DFT results

Crystal & Space group & Case & Method & Result & experiment \\
\hline
gallium sulfide (Ga$_2$S$_3$) & I4$_1$md, No. 109 & uniaxially strained by -2% along [001] & mBJ & conduction-band effective mass 0.44 m0 & - \\
GeI$_2$ & P6$_3$mc, No. 186 & - & MS2 & calculated minimum direct band gap 2.200 eV & GeI2 (P-3m1): band gap 2.59 eV (optical measurement) \\